Computed values

## hexagonal Mo3Ni2O8 (space group P6_3mc, No. 186)
r2SCAN+rVV10 results
largest spin moment on one atom: 1.664 μB
experimental value: ordered moment = 1.1 μB (hexagonal, polar honeycomb M2Mo3O8 type, single crystal, for Ni, 2 K, single-crystal neutron diffraction)

## monoclinic CaCl6CsMn (space group C2, No. 5)
LDA+U results
largest spin moment on one atom: 3.935 μB

## tetragonal Co5FeNi2(100) surface (space group I4/mmm, No. 139), slab thickness = 8.7 Å
HSE06 hybrid DFT results
largest spin moment on one atom: 3.313 μB

## rhombohedral Cr2GeMnS6 (space group R3, No. 146)
HSE06 hybrid DFT results
largest spin moment on one atom: 3.753 μB

## orthorhombic O6Pb3Ru (space group Cmc2_1, No. 36), neutral vacant O site (site 1 of 4), 40-atom host supercell
rVV10 results
largest spin moment on one atom: 0.976 μB

## rhombohedral nickel oxide (space group R-3m, No. 166)
r2SCAN meta-GGA results
largest spin moment on one atom: 1.592 μB
experimental value: ordered moment = 2 μB (rhombohedral, for Ni, neutron diffraction)

## ferrous pyrophosphate, (010)-oriented slab, slab thickness of about 12 Å
r2SCAN meta-GGA results
largest spin moment on one atom: 3.487 μB

## orthorhombic AlMnSi(010) surface (space group Pnma, No. 62), slab thickness = 4.5 Å
DFT (PBEsol) results
remark: doubtful
largest spin moment on one atom: 2.702 μB

## orthorhombic Bi11O12Se9Sn (space group Amm2, No. 38)
mBEEF results
remark: doubtful
largest spin moment on one atom: 0.000 μB

## trigonal Cl6Mn2Pb(11-20) surface (space group P-31m, No. 162), slab thickness = 9.7 Å
HSE06 hybrid DFT results
largest spin moment on one atom: 4.622 μB

## tetragonal O6Ti2V (space group P4_2/mnm, No. 136)
r2SCAN meta-GGA results
largest spin moment on one atom: 0.934 μB

## Ga16BiSe15 (space group P3m1)
HSE06+D3(BJ) results
remark: doubtful: the run may have ended in a false, metastable or unconverged electronic or spin state
largest spin moment on one atom: 0.000 μB

## VSnS4 (space group P2/c), sheet, 2 layers
HISS results
largest spin moment on one atom: 1.125 μB

## GdNbO4 (space group I41/a)
HSEsol results
largest spin moment on one atom: 6.945 μB

## LiVSi2O6 (space group C2/c), (001) surface, 7.4 Å film
HSE06 hybrid DFT results
largest spin moment on one atom: 1.805 μB

## Sr2AlNbO6 (space group Fm-3m), Re substituting for Nb, 1 in 4
DFT (PBEsol) results
remark: doubtful: two programs disagree under PBEsol
largest spin moment on one atom: 0.827 μB

## monoclinic HfIn2MnS6Ti (space group C2, No. 5)
HSE12s results
largest spin moment on one atom: 4.529 μB

## tetragonal Al4NiRh5(110) surface (space group P4/mmm, No. 123), slab thickness = 4.2 Å
HSE06 hybrid DFT results
largest spin moment on one atom: 1.413 μB

## hexagonal TaTe8V3 (space group P-6m2, No. 187), Sb dopant on a Te site (site 4 of 4), 1/24 substitution
HSE06+D3(BJ) results
largest spin moment on one atom: 1.630 μB

## rhombohedral potassium niobate (space group R3m, No. 160), Ta dopant on a K site, 1/7 substitution
r2SCAN meta-GGA results
remark: doubtful: differences from other cells or methods may come from unequal k-meshes, smearings or other settings
largest spin moment on one atom: 0.353 μB

## scheelite-type neodymium arsenate
r2SCAN+SOC results
largest spin moment on one atom: 2.663 μB
largest orbital moment on one atom, in size: 0.565 μB

## Ag2Br6Ru, ultrathin sheet
WC results
largest spin moment on one atom: 1.015 μB

## wolframite indium niobate, Se dopant on an In site, 1/4 substitution
r2SCAN meta-GGA results
remark: doubtful: the result may have an error that comes from the set-up or the analysis
largest spin moment on one atom: 0.246 μB

## orthorhombic BaF8Mo2(010) surface (space group Immm, No. 71), slab thickness = 12.5 Å
r2SCAN meta-GGA results
remark: not the ground state
largest spin moment on one atom: 1.931 μB

## trigonal Cs2H6MnNa (space group P-3m1, No. 164)
MS0 results
largest spin moment on one atom: 1.945 μB

## wolframite-type NiMoO4 (space group P2/c)
DFT (PBEsol) results
remark: not the ground state
largest spin moment on one atom: 1.476 μB
experimental value: NiMoO4 (C2/m): ordered moment = 1.45 μB (for Ni, 1.5 K, neutron powder diffraction)

## PbMn2I6 (space group C2/m), sheet, 2 layers
MS0 results
largest spin moment on one atom: 4.524 μB

## monoclinic ClH2NdO2(010) surface (space group P2_1/m, No. 11), slab thickness = 3.8 Å
DFT (PBEsol) results
largest spin moment on one atom: 2.876 μB

## cubic Cl6ReTl2 (space group Fm-3m, No. 225)
HISS results
remark: not the ground state
largest spin moment on one atom: 2.179 μB

## monoclinic CoH6K2O8P2 (space group C2/m, No. 12)
AM05 results
largest spin moment on one atom: 2.605 μB

## rhombohedral CaNi2O8P2 (space group R-3, No. 148)
DFT (PBEsol) results
largest spin moment on one atom: 1.569 μB

## USbSe (space group P4/nmm), (100) surface, 6.1 Å film
HSE06 hybrid DFT results
remark: doubtful: differences from other cells or methods may come from unequal k-meshes, smearings or other settings
largest spin moment on one atom: 2.392 μB